First-principles data

rutile SnO2 (110) (P42/mnm, No. 136), 13.5 Å film / DFT (PBEsol) / surface energy 1.16 J/m2
hexagonal Pb2Mg (P-6m2, No. 187), Au_Mg center, 25% Au / DFT (PBEsol) / lattice constant a 3.463 Å / lattice constant c 15.61 Å / mean distance from the doped site to its 12 nearest neighbours 3.218 Å / change in volume per atom -1.377 %
orthorhombic Ti3CN2 (001) (Immm, No. 71), 9.0 Å film / WC (remark: doubtful: it includes the strain energy of another functional's geometry) / surface energy 3.07 J/m2
orthorhombic PbTlI3 (Cmcm, No. 63), V_I^0 center (site 2 of 2), 30-atom cell / DFT (PBE) (remark: doubtful: the moment doesn't fit the electron count, so bands are partly filled on this k-mesh) / calculated widest gap near the Fermi level 1.250 eV / calculated gap between filled and empty levels 0.000 eV; vs experiment: PbTlI3 (Cmcm): optical gap 2.17 eV (at an unstated temperature, by optical absorption, on a single crystal)
KNiPS4 (P42/mnm), neutral P vacancy, 28-atom cell / WC / net spin moment of the cell 1 μB / largest spin moment on one atom 0.535 μB
rhombohedral TaS2 (R-3m, No. 166), two-dimensional crystal, 1 layer / PBE+D3(BJ) / cleavage energy 0.57 J/m2
HfZrO4 (Cmmm), neutral O vacancy (next to 1 Hf and 2 Zr), 24-atom cell, from the pure elements / MACE-MPA-0+D3(BJ) (machine-learned potential) / defect formation energy 6.32 eV
tetragonal MoWRe2O12 (P4mm, No. 99) / MACE-MPA-0 (machine-learned potential) / volume 14.0 Å³/atom
tetragonal AlBP2 (P-4m2, No. 115) / DFT (r2SCAN) / density 2.603 g/cm³ / mean distance to the nearest neighbour 2.122 Å / mean distance from B to its 4 nearest neighbours 2.059 Å / mean distance from Al to its 4 nearest neighbours 2.314 Å
cubic BiCoZr (F-43m, No. 216) / DFT (r2SCAN) / lattice constant a 6.185 Å; vs experiment: a = 6.174 Å (polycrystal, X-ray diffraction)
CoNiGeSi (Pmc21), (010) surface, 17.5 Å film / DFT (PBEsol) / surface energy 2.25 J/m2
monoclinic TaP2 (C2/m, No. 12) / PET-OMat-S+D3(BJ) (machine-learned potential) / volume 15.5 Å³/atom
NbTiO4 (Cm) / rSCAN (remark: doubtful) / density of states within about 0.4 eV of the Fermi level 0.377 states/eV per atom
orthorhombic NiPtSi2 (010) (Pmc21, No. 26), 11.5 Å film / DFT (LDA) / work function 4.96 eV
monoclinic HgMgCd2S2Te2 (Cm, No. 8) / PET-OMat-S+D3(BJ) (machine-learned potential) / highest zone-centre vibration of the computed cell 298.8 cm⁻¹ / energy of mixing from CdHgSTe and CdMgSTe in the P3m1 structure -12.35 meV/atom
rock-salt MnO (001), 10.8 Å film / SevenNet-0 (machine-learned potential) (remark: not the ground state) / surface energy 0.55 J/m2
tetragonal PbSnTe2 (P4/mmm, No. 123) / DFT (PBE) / bulk modulus 40 GPa
tetragonal ordered K0.5Na0.5H (P4/mmm, No. 123) / PET-OMat-S (machine-learned potential) / volume 19.0 Å³/atom
Hg2SSe (P3m1), (11-20) surface, 6.4 Å film / PBE+D3 / ionization energy 5.66 eV
Sc4AlGaN6 (Cm) / DFT (PBEsol) / energy of formation -1.59 eV/atom
trigonal Cu2Co (11-20) (P-3m1, No. 164), 5.0 Å film / DFT (PBE) / net moment 0.58 μB/atom
orthorhombic MoVNbWO10 (Pmm2, No. 25) / LAK / net moment 0.01 μB/atom
MoSnHfS6, In_Sn center in a sheet, 1 in 4 / DFT (PBEsol) / work function 5.82 eV
orthorhombic Mo2Ta (100) (Fmmm, No. 69), 4.8 Å film / DFT (r2SCAN) / work function 3.95 eV